First-principles data

[PBEsol] K5H4Cl [Immm] (remark: without LO-TO splitting): ω_max(Γ) = 715 1/cm
[HSE06] InGa₄P₃As₂ [R3m, rhombohedral]: theoretical minimum direct energy gap = 1.568 eV
[optB88-vdW] Ca₅Pd intermetallic [P6̄2m, hexagonal]: electronic density of states near the Fermi level (within about 0.2 eV) = 0.842 states/eV per atom
[r2SCAN] PbSn₃Te₂Se₂ [Cmmm, orthorhombic] (remark: doubtful: the cell and its end members may not have kept one structure): excess enthalpy over a mechanical mixture of Cmmm PbSn₃Te₄ and Cmmm PbSn₃Se₄ = 41.51 meV/atom
[HSE06] nickel platinum silver oxide NiPtAg₂O₄ [P2/m, monoclinic], +1.5% uniaxial strain parallel to [010]: theoretical energy gap = 1.89 eV
[HSE06] TiMo₂ intermetallic [Fd3̄m, cubic]: maximum zone-centre phonon frequency ω_max of the modelled cell = 369.1 1/cm, Poisson's ratio (Hill) = 0.336, polycrystalline longitudinal sound velocity = 6.374 km s⁻¹, transverse acoustic velocity vT in polycrystalline form = 3.170 km s⁻¹, Debye temperature from elastic constants = 415.7 K
[PBEsol] Mg3Cu3S4Te2 [P3m1], at 4 GPa (remark: without LO-TO splitting): ω_max(Γ) = 435 1/cm
[PBEsol] calcium iron copper oxide Ca₃FeCu₂O₆ [C2/m, monoclinic]: total magnetic moment per atom = 0.28 μB per atom
[HSE12s+SOC] Zr3NiCu2Al3 [P-62m]: theoretical energy gap = 0.00 eV
[PBEsol] Ta₂V₃Mo intermetallic [R3̄m, rhombohedral] (remark: without LO-TO splitting): ω_max(Γ) = 404 1/cm
[PBEsol+DMFT] NbCoNiAl intermetallic [F4̄3m, cubic], +1% uniaxial strain parallel to [111]: maximum dynamically screened moment of a d shell in the paramagnetic state = 0.478 μ_B, largest unscreened (instantaneous) d-shell local moment = 1.722 μ_B, mass enhancement m*/m = 1.564
[LDA] Cs₂TeCl₄I₂ [I4/mmm, tetragonal], pressurized to 4.5 GPa: mean high-frequency relative permittivity = 5.638, n_avg (long-wavelength limit, mean over directions) = 2.374
[PBEsol] magnesium vanadium oxide Mg₂V₂O₇ [C2/m, monoclinic], biaxially strained by -0.5% in the (100) plane: mean atomic volume = 12.0 A^3/atom [expt.: unstrained Mg2V2O7 (P-1): volume 12.13 Å³/atom (diffraction)]
[HSE06] Al₂Ga₂SbAs₃ [Pmm2, orthorhombic], biaxially strained by +1.5% in the (001) plane: theoretical minimum direct energy gap = 1.288 eV, strain energy = 3.737 meV/atom, average of the two in-plane principal stresses (tension taken as positive) = 1.608 GPa
[PET-MAD-S 1.6 (machine-learned potential)] sodium lithium fluoride NaLi₂F₃ [I4/mmm, tetragonal] (remark: without LO-TO splitting): ω_max(Γ) = 534 1/cm
[CAM-B3LYP] zirconium platinum nickel germanide Zr₂PtNiGe₂ [R3m, rhombohedral]: theoretical minimum direct energy gap = 4.160 eV, Voigt–Reuss–Hill shear modulus = 83.06 GPa, polycrystalline Young's modulus (Hill) = 212.3 GPa, single-crystal elastic constant C11 = 273.0 GPa, single-crystal elastic constant C12 = 107.2 GPa, single-crystal elastic constant C13 = 96.11 GPa
[r2SCAN] HfCu [Pmma], on the lattice of HfPd: mean nearest-neighbour distance = 2.794 angstrom, Cu-site bond length averaged over the 12 nearest neighbours = 2.950 angstrom
[r2SCANh] potassium lanthanum silver iodide KLaAg₂I₆ [R3, rhombohedral]: theoretical energy gap = 2.94 eV
[r2SCAN] CaLa₂Zn intermetallic [P4/mmm, tetragonal], biaxially strained by -0.8% in the (100) plane: lattice constant c = 9.021 angstrom, ρ_calc = 4.725 g/cm^3, mean nearest-neighbour distance = 3.356 angstrom, shortest center-to-vertex distance in the Zn coordination polyhedron = 3.196 angstrom, longest center-to-vertex distance in the Zn coordination polyhedron = 3.196 angstrom, (100) out-of-plane strain = 0.656 %
[r2SCAN+rVV10] B₄P₃N [Imm2, orthorhombic], biaxially strained by +2% in the (010) plane: minimum optical phonon frequency ω_min at the Γ point (imaginary modes negative) = 84.99 1/cm
[r2SCAN-L] TiPtAl [P63/mmc], -1.2% uniaxial strain along [11-20]: electronic density of states near the Fermi level (within about 0.2 eV) = 0.678 states/eV per atom
[SevenNet-l3i5 (machine-learned potential)] MgAs₂O₆ [P3̄1m, trigonal], under uniaxial strain of -2.4% in the [112̄0] direction, other dimensions fixed: strain energy = 6.162 meV/atom, uniaxial stress (+ tensile, − compressive) = -8.098 GPa
[B3PW91] barium lanthanum ruthenium oxide Ba₂LaRuO₆ [P1̄, triclinic], pressurized to 16 GPa (remark: not the ground state): total magnetic moment per atom = 0.30 μB per atom
[rSCAN] lanthanum rhodium germanide La₂Rh₃Ge [R3̄m, rhombohedral] (remark: doubtful: it includes the strain energy of another functional's geometry): ΔEf = -0.88 eV atom⁻¹